PET-OMAD-S (machine-learned potential) run on Al4AsSb3 (I-42m, tetragonal) (remark: without LO-TO splitting) finished: highest-frequency Γ mode without LO–TO splitting = 343 1/cm
PBE0@PBE run on AlGa3PAs3 (Cm, monoclinic), (010) plane strained biaxially by +1.6% finished: computed bandgap energy = 2.15 eV
PET-MAD-S 1.6 (machine-learned potential) run on TiCuRbN2 (P-4m2, tetragonal) finished: V/N = 16.8 Å^3/atom
r2SCAN meta-GGA run on PdCs2F6 (Fm-3m, cubic), -1% [111] uniaxial strain finished: a = 8.974 Å, crystallographic density Dx = 4.470 g/cm^3, ⟨dNN⟩ = 2.203 Å, distance from palladium to the closest atom in its first coordination shell = 1.925 Å, d_max from Pd to its first coordination shell = 1.925 Å, avg. transverse strain εT = 0.318 % [experiment: unstrained PdCs2F6 (cubic, Fm-3m): a = 9 Å (X-ray powder diffraction)]
HSE06 hybrid DFT run on SnSi3 (P-4m2, tetragonal) finished: computed direct gap Eg,dir = 1.084 eV
DFT-LDA run on hcp indium, initial structure: hcp finished: V/N = 24.7 Å^3/atom [experiment: In (I4/mmm): volume 26.14 Å³/atom (diffraction)]
PET-OMat-S (machine-learned potential) run on Co4GeSi3 (R3) finished: formation energy from the elements = -0.49 eV per atom
DFT (PBE) run on ZnNi2O4 (Fd-3m), spins ferromagnetic finished: net magnetization = 0.29 μ_B/atom
DFT (PBEsol) run on GaIn2As2Sb (I4mm, tetragonal) (remark: doubtful) finished: N(E) within ~0.2 eV of EF = 0.570 states/eV per atom
r2SCAN meta-GGA run on delta-WN (P-6m2) finished: V/N = 10.2 Å^3/atom [experiment: volume 10.23 Å³/atom (diffraction)]
DFT (PBEsol) run on RuFe (P4/nmm, tetragonal), +3% biaxial strain in (001), no Poisson relaxation finished: N(E) within ~0.2 eV of EF = 1.104 states/eV per atom, spin polarization around the Fermi energy = 0.38 %, largest local magnetic moment (spin contribution) = 2.389 μB, average in-plane stress (σxx + σyy)/2 (tensile > 0) = 14.33 GPa
DFT (PBEsol) run on quartz (silica) (P3221, trigonal) finished: E − E(Cc) = 1.50 meV per atom
DFT (PBEsol) run on Sn2Fe3Ti3 (P-6m2, hexagonal) finished: N(E) within ~0.2 eV of EF = 1.135 states/eV per atom, spin polarization around the Fermi energy = 4.43 %, largest local magnetic moment (spin contribution) = 1.986 μB
DFT (PBE) run on LuB3O6 (C2, monoclinic) finished: hole effective mass (harmonic mean over directions) = 2.538 m0, G_VRH = 21.33 GPa, isotropic Young's modulus in the Voigt–Reuss–Hill (VRH) scheme = 58.20 GPa
optB88-vdW run on MoCo (Pm-3m, cubic), fixed WMo cell finished: N(E) within ~0.2 eV of EF = 1.421 states/eV per atom, spin polarization around the Fermi energy = -6.15 %, largest local magnetic moment (spin contribution) = 1.667 μB
r2SCAN meta-GGA run on NiTiSi4 (R-3m, rhombohedral) finished: N(E) within ~0.2 eV of EF = 0.312 states/eV per atom